First-principles data

Formula  Symmetry  Case  Functional  Result  measured
Ti₂Si₃C₅  R3m  -0.8% [1-100] uniaxial strain  r2SCAN  lattice constant a 3.153 Å; lattice constant c 39.45 Å; density 3.505 g/cm³; mean distance to the nearest neighbour 1.919 Å; shortest distance from C to its first shell of neighbours 1.861 Å; longest distance from C to its first shell of neighbours 2.092 Å  -
HfNbTi₂O₈  Pmmm  -  r2SCAN  lattice constant a 3.050 Å; lattice constant b 6.651 Å; lattice constant c 6.681 Å; density 6.067 g/cm³; mean distance to the nearest neighbour 1.993 Å; shortest distance from Hf to its first shell of neighbours 2.051 Å  -
In₄TeSe₂S  -  2D form  LDA  lattice constant a 3.979 Å; lattice constant b 6.852 Å; mean distance to the nearest neighbour 2.591 Å; height between the outermost atoms 5.510 Å  -
VSnS₄  Cmmm  at a pressure of 2 GPa  PBEsol  lattice constant a 7.963 Å; lattice constant b 7.995 Å; lattice constant c 3.718 Å; density 4.180 g/cm³; mean distance to the nearest neighbour 2.357 Å; shortest distance from V to its first shell of neighbours 2.317 Å  -
ordered Ta₀.₆Nb₀.₄C  C2/m  -1% [010] uniaxial strain  r2SCAN  lattice constant a 10.54 Å; lattice constant b 3.129 Å; lattice constant c 7.772 Å; density 11.76 g/cm³; mean distance to the nearest neighbour 2.221 Å; shortest distance from C to its first shell of neighbours 2.214 Å  -
Zr₃Fe₄Sb₂  P-62m  at a pressure of 1.5 GPa  PBEsol  lattice constant a 6.540 Å; lattice constant c 3.927 Å; density 8.455 g/cm³; mean distance to the nearest neighbour 2.476 Å; shortest distance from Zr to its first shell of neighbours 2.440 Å; longest distance from Zr to its first shell of neighbours 2.440 Å  -
LaHF  F-43m  at a pressure of 12 GPa  PBE  lattice constant a 5.568 Å; density 6.113 g/cm³; mean distance to the nearest neighbour 2.411 Å; mean distance from the La site to its 8 nearest neighbours 2.411 Å  -
YReRu₂Si₂  Cmmm  +1% [100] uniaxial strain  PBE  lattice constant a 5.635 Å; lattice constant b 9.314 Å; lattice constant c 3.771 Å; density 8.951 g/cm³; mean distance to the nearest neighbour 2.562 Å; shortest distance from Re to its first shell of neighbours 2.478 Å  -
CdHgZnS₃  Imm2  -  LDA  lattice constant a 3.958 Å; lattice constant b 3.965 Å; lattice constant c 17.10 Å; density 5.874 g/cm³; mean distance to the nearest neighbour 2.410 Å  -
thallium iodide  -  2D form  r2SCAN  lattice constant a 4.963 Å; mean distance to the nearest neighbour 3.292 Å; height between the outermost atoms 3.475 Å  -
Zn3S2Se  I-4m2  -1.5% biaxial strain in the (001) plane  r2SCAN  lattice constant a 3.816 Å; lattice constant c 16.72 Å; density 4.626 g/cm³; mean distance to the nearest neighbour 2.349 Å; shortest distance from Zn to its first shell of neighbours 2.334 Å; longest distance from Zn to its first shell of neighbours 2.421 Å  -
La₂Pt₃Pd₃  P-4m2  -  LDA  lattice constant a 4.140 Å; lattice constant c 8.232 Å; density 13.91 g/cm³; mean distance to the nearest neighbour 2.917 Å; shortest distance from Pt to its first shell of neighbours 2.916 Å; longest distance from Pt to its first shell of neighbours 2.928 Å  -
MgZn₅O₆  Cm  under biaxial strain of -1.6% in the (001) plane  PBE  lattice constant a 11.80 Å; lattice constant b 3.241 Å; lattice constant c 7.885 Å; density 5.079 g/cm³; mean distance to the nearest neighbour 1.988 Å; shortest distance from O to its first shell of neighbours 1.968 Å  -
ordered Ta₀.₅Nb₀.₅Sb  Imm2  under biaxial strain of -0.8% in the (100) plane  PBEsol  lattice constant a 3.717 Å; lattice constant b 3.675 Å; lattice constant c 11.99 Å; density 10.49 g/cm³; mean distance to the nearest neighbour 2.764 Å; shortest distance from Nb to its first shell of neighbours 2.763 Å  -
NaPb₃  P4/mmm  under biaxial strain of -1.5% in the (110) plane  r2SCAN  lattice constant a 4.853 Å; lattice constant c 4.931 Å; density 9.225 g/cm³; mean distance to the nearest neighbour 3.365 Å; shortest distance from Na to its first shell of neighbours 3.365 Å; longest distance from Na to its first shell of neighbours 3.496 Å  -
Cu₂ZnSnO₄  P-3m1  under biaxial strain of -1.6% in the (0001) plane  PBEsol  lattice constant a 3.195 Å; lattice constant c 11.57 Å; density 6.089 g/cm³; mean distance to the nearest neighbour 1.885 Å; shortest distance from O to its first shell of neighbours 1.764 Å; longest distance from O to its first shell of neighbours 1.880 Å  -
tetragonal perovskite calcium manganite  -  -  PBE  lattice constant a 5.253 Å; lattice constant c 7.636 Å; density 4.508 g/cm³; mean distance to the nearest neighbour 2.002 Å  -
orthorhombic MgGeN2  Pna21  -2% biaxial strain in the (001) plane  LDA  lattice constant a 5.351 Å; lattice constant b 6.434 Å; lattice constant c 5.201 Å; density 4.635 g/cm³; mean distance to the nearest neighbour 1.883 Å; shortest distance from N to its first shell of neighbours 1.832 Å  MgGeN2 (Pna21): a = 5.502, b = 6.625, c = 5.184 Å (293 K, powder XRD, on the paper's own axes); unstrained MgGeN2 (Pna21): density = 4.41 g/cm³ (X-ray density, X-ray powder diffraction)
Li₁₆Nb₂N₈O  R-3  under biaxial strain of -0.8% in the (0001) plane  PBE  lattice constant a 5.927 Å; lattice constant c 25.61 Å; density 2.717 g/cm³; mean distance to the nearest neighbour 2.005 Å; shortest distance from O to its first shell of neighbours 1.988 Å; longest distance from O to its first shell of neighbours 2.026 Å  unstrained Li16Nb2N8O (R-3): a = 5.984 Å (single crystal, single-crystal diffraction)
Pb₆S₃Se₂Te  P4/mmm  at a pressure of 2 GPa  PBEsol  lattice constant a 4.247 Å; lattice constant c 17.98 Å; density 8.318 g/cm³; mean distance to the nearest neighbour 2.969 Å; shortest distance from Se to its first shell of neighbours 2.942 Å; longest distance from Se to its first shell of neighbours 3.003 Å  -
gallium  Cmce  +2% [010] uniaxial strain  PBEsol  lattice constant a 4.517 Å; lattice constant c 4.466 Å; density 5.897 g/cm³; mean distance to the nearest neighbour 2.514 Å; shortest distance from Ga to its first shell of neighbours 2.514 Å; longest distance from Ga to its first shell of neighbours 2.792 Å  Ga (A11, Cmce): a = 4.52 Å (293 K, on the paper's own axes); unstrained Ga (orthorhombic, Cmce): density = 5.9 g/cm³ (293 K)
ordered Ge₀.₁₂₅Si₀.₈₇₅  Pmm2  -  PBEsol  lattice constant a 3.866 Å; lattice constant b 7.731 Å; lattice constant c 5.449 Å; density 2.745 g/cm³; mean distance to the nearest neighbour 2.357 Å; shortest distance from Ge to its first shell of neighbours 2.387 Å  -
GeSi₂  C2/m  under biaxial strain of -1.5% in the (001) plane  PBEsol  lattice constant a 12.73 Å; lattice constant b 3.849 Å; lattice constant c 5.553 Å; density 3.467 g/cm³; mean distance to the nearest neighbour 2.349 Å; shortest distance from Ge to its first shell of neighbours 2.385 Å  -
Ag₂NiSn  Pmmn  at a pressure of 5 GPa  PBEsol  lattice constant a 4.502 Å; lattice constant b 5.444 Å; lattice constant c 5.076 Å; density 10.49 g/cm³; mean distance to the nearest neighbour 2.690 Å; shortest distance from Ni to its first shell of neighbours 2.665 Å  -